Crystal	Space group	System	lab value	Functional	Remark	Volume [Å3/atom]
Pt$_2$Se$_5$TeTi	Cm, monoclinic	at 6 GPa	-	r2SCAN+D3(BJ)	-	20.7
Ni$_3$Sn$_4$	C2/m, monoclinic	at 5 GPa	Ni3Sn4 (C2/m) at ambient pressure: volume 17.86 Å³/atom (diffraction)	GGA-PBEsol	-	16.8
Mn4GaC	I422	-	-	GGA-PBEsol	not the ground state; doubtful	10.0
O$_6$Sr$_2$VW	Fm$\bar{3}$m, cubic	-	-	MACE-MPA-0 (machine-learned potential)	not the ground state	13.2